Calculated properties

## BaMgLi2V2O8 in P-3, trigonal
DFT-r2SCAN results
remark: without LO-TO splitting
highest zone-center phonon: 882 cm-1

## InBNP in P3m1
DFT-PBEsol results
lowest optical phonon at the zone centre (negative if imaginary): 128.0 cm⁻¹

## AgCuSb in P4/nmm, tetragonal
optB88-vdW results
density of states within about 0.4 eV of the Fermi level: 0.328 states/eV per atom

## hexagonal titanium diboride, uniaxial ε_[11-20] = -2.25%, ε⊥ = 0
CHGNet 0.3.0 (machine-learned potential) results
remark: without LO-TO splitting
highest zone-center phonon: 753 cm-1

## Cd4S2SeTe in I-4, tetragonal
Stillinger-Weber (force field) results
volume: 27.6 Å³/atom

## GaAl3P2Bi2 in R3m, rhombohedral, +1.5% (0001) biaxial strain
r2SCAN+SOC results
energy relative to the unstrained cell: 4.487 meV/atom
mean in-plane stress, positive in tension: 1.803 GPa

## GePb2Te3 in P-3m1, trigonal, 2 GPa
DFT-PBEsol results
remark: without LO-TO splitting
highest zone-center phonon: 148 cm-1

## ZnGa2SnN4 in I-42m, tetragonal
GW (G₀W₀@HSE06) results
calculated smallest direct gap: 2.146 eV

## BaCaN12 in Pm
r2SCAN+SOC results
volume: 14.6 Å³/atom

## BaYPt2 in Amm2, orthorhombic
PET-MAD-S 1.6 (machine-learned potential) results
lowest optical phonon at the zone centre (negative if imaginary): 56.93 cm⁻¹

## SrCaAu2Ga2 in P-3m1, +1.5% uniaxial strain along [1-100], other dimensions held
HISS results
calculated band gap: 0.00 eV

## Mg2SiGeN4 in Pc, monoclinic
PET-MAD-S 1.6 (machine-learned potential) results
volume: 11.2 Å³/atom

## cubic perovskite lanthanum aluminum oxide
G0W0+BSE results
refractive index at 589 nm with excitons: 2.057
observed: LaAlO3 (phase not stated): refractive index = 4.98 (at 299792 nm, at 1 THz)

## BaSrTiS4 in P21/m, monoclinic
DFT-HSE06 results
formation energy: -2.01 eV/atom

## CsTlGeCl5Br in Imm2, orthorhombic
DFT (LDA) results
remark: doubtful: it includes the strain energy of another functional's geometry
formation energy: -1.30 eV/atom

## Mg4RhCu in I422, tetragonal
DFT-HSE06 results
lowest optical phonon at the zone centre (negative if imaginary): 104.7 cm⁻¹

## Al2B3As3Sb2 in Imm2, orthorhombic, 16 GPa
DFT-r2SCAN results
volume: 16.6 Å³/atom

## BaSrSnO4 in Cmcm, orthorhombic
rigid-ion Morse (force field) results
remark: without LO-TO splitting
highest zone-center phonon: 835 cm-1

## BaAu2SiO3Se in P1, triclinic
DFT-HSE06 results
calculated smallest direct gap: 2.360 eV

## ZrAlSb2 in Amm2
PET-OMat-S (machine-learned potential) results
remark: without LO-TO splitting
highest zone-center phonon: 285 cm-1

## β-beryllia, 5 GPa
PET-OMat-S (machine-learned potential) results
volume: 7.2 Å³/atom
observed: BeO (P42/mnm) at ambient pressure: volume = 6.97 Å³/atom (diffraction)

## TaPd2Ni in P4/mmm, tetragonal
PET-OMat-S (machine-learned potential) results
volume: 14.6 Å³/atom

## CdNi2Ga in P4/mmm, tetragonal, using the MgNi2Ga cell parameters
WC results
density of states within about 0.2 eV of the Fermi level: 0.529 states/eV per atom
mean Fermi velocity: 5.526 10⁵ m/s

## Sc4N2O3 in C2/m, monoclinic
DFT-PBEsol results
bulk modulus: 154 GPa